{"formula": "orthorhombic MoGaAl(001)", "sg": "Amm2", "xc": "DFT (r2SCAN)", "non-dissociative H2 adsorption energy with the r2SCAN functional [eV]": -0.72}
{"formula": "orthorhombic HgCd3O4", "sg": "Pmn21", "xc": "DFT (r2SCAN)", "E_f [eV per atom]": -0.94}
{"formula": "HgI2", "sg": "Ibam", "case": "Li on Hg's site", "xc": "r2SCAN+rVV10, against HSE06's band edges", "acceptor level above the VBM [eV]": 0.89, "depth ΔE of the deepest defect level from the closer of Ec and Ev [eV]": 0.89}
{"formula": "orthorhombic Ti2TaN3(001)", "sg": "Immm", "xc": "DFT (r2SCAN)", "work function [eV]": 2.84}
{"formula": "Li2BiTaO6", "sg": "P2221", "xc": "r2SCAN+rVV10", "E_f [eV per atom]": -2.14}
{"formula": "tetragonal Ag16BiGa7B8O32", "sg": "I-4", "xc": "r2SCANh", "E_f [eV per atom]": -1.44}
{"formula": "Cu4Mg4NiO9", "sg": "C2/m", "xc": "hybrid DFT (HSE06)", "largest site-resolved magnetic moment [Bohr magnetons]": 1.68, "FM stabilisation energy against the most favourable competing order [meV per magnetic atom]": -74}
{"formula": "orthorhombic perovskite BaCeO3", "sg": "Pnma", "xc": "hybrid DFT (HSE06)", "calculated bandgap [eV]": 4.13, "measured": "band gap = 4.1 eV (optical absorption)"}
{"formula": "rhombohedral W7Fe12Ga6", "sg": "R-3m", "xc": "DFT (r2SCAN)", "E_f [eV per atom]": 0.06}
{"formula": "orthorhombic LaRhPdP", "sg": "Cmcm", "xc": "DFT (r2SCAN)", "shear modulus μ [GPa]": 50, "Young modulus [GPa]": 132}
{"formula": "beta-Y2Si2O7", "xc": "r2SCAN+rVV10", "shear modulus μ [GPa]": 61, "Young modulus [GPa]": 162, "measured": "shear modulus = 65 GPa, Young's modulus = 188 GPa (beta (type C), ceramic, 300 K, nanoindentation)"}
{"formula": "AgFeS2", "sg": "Pna21", "xc": "DFT (r2SCAN)", "E_f [eV per atom]": -0.44}
{"formula": "tetragonal Ni2CuZn", "sg": "P4/mmm", "xc": "DFT (r2SCAN)", "D_calc [g cm⁻³]": 9.08, "energy relative to competing phases [meV/atom]": 25, "cohesive energy [eV per atom]": 3.77, "total density of states (TDOS) at EF [per eV per atom]": 0.65}
{"formula": "rhombohedral Cu2SbTe2(01-18)", "sg": "R-3m", "xc": "DFT (r2SCAN)", "E_surf [J m⁻²]": 0.28}
{"formula": "tetragonal Nb3Se2S4(210)", "sg": "P42/n", "xc": "DFT (PBEsol)", "remark": "perhaps lowered by a distortion", "E_surf [J m⁻²]": 0.57}
{"formula": "triclinic FeWO4", "sg": "P-1", "xc": "r2SCAN+U", "shear modulus μ [GPa]": 61, "Young modulus [GPa]": 161}
{"formula": "triclinic MnIn14TcO24", "sg": "P-1", "xc": "DFT (r2SCAN)", "atomic volume [A^3/atom]": 12.9}
{"formula": "hexagonal NbP", "sg": "P63/mmc", "xc": "DFT (r2SCAN)", "E_f [eV per atom]": -0.74}
{"formula": "Al2Mo3O12", "sg": "Pbcn", "xc": "DFT (r2SCAN)", "E_f [eV per atom]": -2.47}
{"formula": "rhombohedral Ba4Ag3Si20(11-23)", "sg": "R3c", "xc": "DFT (r2SCAN)", "E_surf [J m⁻²]": 0.90}
{"formula": "triclinic NaMgZnBeScSe5", "sg": "P1", "xc": "hybrid DFT (HSE06)", "calculated bandgap [eV]": 2.36}
{"formula": "TiTa2C2", "sg": "R-3m", "xc": "DFT (r2SCAN)", "shear modulus μ [GPa]": 174, "Young modulus [GPa]": 427}
{"formula": "monoclinic LaTh3Ru4", "sg": "P21/m", "case": "no spin", "xc": "DFT (r2SCAN)", "E_f [eV per atom]": -0.44}
{"formula": "orthorhombic K2Li2CuGaSe4", "sg": "Ibam", "xc": "hybrid DFT (HSE06)", "E_f [eV per atom]": -1.12}